{"compound": "ordered In0.5Al0.5P0.5Sb0.5", "space_group": "No. 160", "method": "PBEsol", "lattice constant a [Å]": 4.213, "lattice constant c [Å]": 21.08, "density [g/cm³]": 4.527, "mean distance to the nearest neighbour [Å]": 2.555, "shortest distance from In to its first shell of neighbours [Å]": 2.546, "longest distance from In to its first shell of neighbours [Å]": 2.718}
{"compound": "D022 VNi3", "space_group": "No. 139", "method": "PBEsol", "lattice constant a [Å]": 3.480, "lattice constant c [Å]": 7.110, "density [g/cm³]": 8.758, "mean distance to the nearest neighbour [Å]": 2.460, "shortest distance from Ni to its first shell of neighbours [Å]": 2.460, "longest distance from Ni to its first shell of neighbours [Å]": 2.487, "observed": "a = 3.542, c = 7.173 Å (D022)"}
{"compound": "indium(II) telluride (InTe)", "space_group": "No. 12", "method": "PET-OMat-S+D3(BJ) (machine-learned potential)", "volume [Å³ per atom]": 30.5, "observed": "InTe (Fm-3m): volume = 29.22 Å³/atom (diffraction)"}
{"compound": "Al-Rh compound Al2Rh", "space_group": "No. 123", "method": "r2SCAN", "volume [Å³ per atom]": 16.7}
{"compound": "Ta-Ag compound TaAg3", "space_group": "No. 221", "system": "-3% strain applied along the [111] axis", "method": "AM05", "remark": "doubtful", "energy relative to the unstrained cell [meV/atom]": 7.668}
{"compound": "lanthanum orthotantalate (LaTaO4)", "space_group": "No. 115", "method": "SevenNet-l3i5 (machine-learned potential)", "energy of formation [eV per atom]": -2.91}
{"compound": "Cr3NbN4 (chromium niobium nitride)", "space_group": "No. 123", "method": "revPBE", "energy of formation [eV per atom]": -0.68}
{"compound": "MoSSe", "space_group": "No. 186", "method": "PBE+D3(BJ)", "density [g/cm³]": 6.222, "mean distance to the nearest neighbour [Å]": 2.444, "lattice constant a [Å]": 3.212, "lattice constant c [Å]": 12.37, "mean distance from the Mo site to its 6 nearest neighbours [Å]": 2.464}
{"compound": "ordered PbSe0.8Te0.2", "space_group": "No. 12", "method": "PET-OMat-S (machine-learned potential)", "energy of formation [eV per atom]": -0.53}
{"compound": "dicesium trisulfide (Cs2S3)", "space_group": "No. 36", "method": "PBE+D4", "volume [Å³ per atom]": 34.2, "observed": "volume = 34.21 Å³/atom (diffraction)"}
{"compound": "BeGeAs2", "space_group": "P3m1", "method": "PBE", "density of states within about 0.2 eV of the Fermi level [states/eV per atom]": 0.067}
{"compound": "Lu3Cr13B2", "space_group": "P6/mmm", "method": "PBE", "energy of formation [eV per atom]": 0.11}
{"compound": "Ti2MoN3", "space_group": "P-3m1", "system": "at 3 GPa", "method": "PBEsol", "lattice constant a [Å]": 2.946, "lattice constant c [Å]": 7.473, "density [g/cm³]": 6.910, "mean distance to the nearest neighbour [Å]": 2.096, "shortest distance from Mo to its first shell of neighbours [Å]": 2.154, "longest distance from Mo to its first shell of neighbours [Å]": 2.154}
{"compound": "Na2LiOs2O6 (sodium lithium osmium oxide)", "space_group": "No. 148", "method": "PBE", "energy of formation [eV per atom]": -1.27}
{"compound": "L12 TaRh3", "method": "PBEsol", "remark": "without LO-TO splitting", "top optical phonon [cm⁻¹]": 229}
{"compound": "K4Ni2O5 (potassium nickel oxide)", "space_group": "No. 14", "method": "PBE+U", "largest spin moment on one atom [μB]": 1.970}
{"compound": "ZrTe2", "space_group": "P-3m1", "system": "+0.75% biaxial strain in the (0001) plane", "method": "optB88-vdW", "density of states within about 0.2 eV of the Fermi level [states/eV per atom]": 0.279, "mean Fermi velocity [10⁵ m/s]": 3.952, "energy relative to the unstrained cell [meV/atom]": 0.998, "mean in-plane stress, positive in tension [GPa]": 0.691}
{"compound": "InGa2As2Sb", "space_group": "No. 156", "method": "HSEsol", "calculated band gap [eV]": 0.00}
{"compound": "GeSi3", "space_group": "Pm", "system": "-3% biaxial strain in the (001) plane", "method": "MACE-MPA-0 (machine-learned potential)", "volume [Å³ per atom]": 20.2}
{"compound": "FeNiS4 (iron nickel sulfide)", "space_group": "No. 10", "method": "LDA", "density of states within about 0.2 eV of the Fermi level [states/eV per atom]": 0.558}
{"compound": "Al2AsPO8", "space_group": "P222", "system": "-2.4% biaxial strain in the (100) plane, other dimensions held", "method": "PBE0@PBE", "calculated band gap [eV]": 6.26}
{"compound": "WC-type niobium(III) nitride", "space_group": "No. 187", "system": "at a pressure of 12 GPa", "method": "PBEsol", "density of states within about 0.2 eV of the Fermi level [states/eV per atom]": 0.119, "Drude plasma energy (mean over directions) [eV]": 1.828, "Drude plasma energy (along c) [eV]": 1.558, "resistivity times mean free path, ρλ (mean over directions) [10⁻¹⁶ Ω m²]": 50.74, "resistivity times mean free path, ρλ (in the basal plane) [10⁻¹⁶ Ω m²]": 45.52, "resistivity times mean free path, ρλ (along c) [10⁻¹⁶ Ω m²]": 65.86, "observed": "NbN (Fm-3m): plasma energy = 8.89 eV (film, Drude-Lorentz fit to a published dielectric function), plasma energy = 10.6 eV (film, ellipsometry)"}
{"compound": "BiSbTe3", "system": "two-dimensional (2D) nanosheet, in-plane εxx = εyy = +1.6%", "method": "GLLB-SC", "calculated band gap [eV]": 1.25}
{"compound": "CeCu2Ge2 (cerium copper germanide)", "space_group": "No. 139", "method": "PBE", "net moment [μB per atom]": 0.12}
{"compound": "TiNbSi4 (titanium niobium silicide)", "space_group": "No. 38", "system": "with the lattice vectors of TiVSi4", "method": "PBEsol", "mean distance to the nearest neighbour [Å]": 2.467, "mean distance from the Nb site to its 10 nearest neighbours [Å]": 2.638}
{"compound": "Sc5N4P", "space_group": "No. 12", "method": "PBE", "density of states within about 0.2 eV of the Fermi level [states/eV per atom]": 0.096}
{"compound": "ordered Hf0.5Zr0.5N", "space_group": "No. 12", "system": "58% unlike-species pairs, C2/m ordering", "method": "SevenNet-l3i5 (machine-learned potential)", "volume [Å³ per atom]": 12.0}
{"compound": "ordered Ba0.5Ca0.5ZnGe", "space_group": "No. 187", "method": "PBE", "density [g/cm³]": 4.961, "mean distance to the nearest neighbour [Å]": 2.798, "lattice constant a [Å]": 4.339, "lattice constant c [Å]": 9.307, "mean distance from the Ca site to its 12 nearest neighbours [Å]": 3.276}
{"compound": "Fe7O8 (iron oxide)", "space_group": "No. 166", "system": "-1.5% strain applied along the [0001] axis", "method": "LDA", "net moment [μB per atom]": 0.26}
{"compound": "Na2Zn2CSe", "space_group": "No. 99", "method": "r2SCAN", "hole mass (harmonic mean over directions) [m_e]": 0.801}
{"compound": "La4Ti2VO12 (lanthanum titanium vanadium oxide)", "space_group": "No. 2", "method": "PBE+U", "calculated gap between filled and empty bands at the mesh's k-points, which can be wider than the band gap (0 if under 0.1 eV) [eV]": 1.72}
{"compound": "Sn5C3Ge2", "space_group": "No. 156", "method": "LDA", "density of states within about 0.2 eV of the Fermi level [states/eV per atom]": 0.251}